With DFT-r2SCAN, we obtain for rhombohedral ZnRuPBi (R3m) (remark: doubtful: it includes the strain energy of another functional's geometry) an E<sub>form</sub> of 0.1 eV atom⁻¹.

Calculations on PdNiSi (P-62m) with LAK (remark: doubtful: it includes the strain energy of another functional's geometry) yield an E<sub>form</sub> of -0.5 eV atom⁻¹.

With revPBE, we obtain for trigonal ordered In<sub>0.5</sub>Al<sub>0.5</sub>N (P3m1) (remark: doubtful: it includes the strain energy of another functional's geometry) an E<sub>form</sub> of -0.4 eV atom⁻¹.

With DFT-PBEsol, we obtain for trigonal hafnium silicate (P312) an E<sub>form</sub> of -3.1 eV atom⁻¹. Experimentally, HfSiO4 (I41/amd) has a formation enthalpy of -2050 kJ/mol (powder, 298 K, drop solution calorimetry).

With DFT (LDA), we obtain for tetragonal ordered Mg<sub>0.75</sub>Zn<sub>0.25</sub>O (P4/mmm) an E<sub>form</sub> of -2.8 eV atom⁻¹.

Calculations on orthorhombic MnAlBO<sub>4</sub> (Ccc2) with PBE+U yield an E<sub>form</sub> of -2.8 eV atom⁻¹.

Calculations on trigonal Ge<sub>2</sub>BiGaSe<sub>5</sub> (P3m1) with r2SCAN+rVV10 yield an E<sub>form</sub> of -0.3 eV atom⁻¹.

With DFT-PBE, we obtain for orthorhombic iridium disulfide (Pnnm) (remark: doubtful: it includes the strain energy of another functional's geometry) an E<sub>form</sub> of -0.3 eV atom⁻¹. Measurements on IrS2 (Pnma) find a formation enthalpy of -33 kcal/mol (298 K).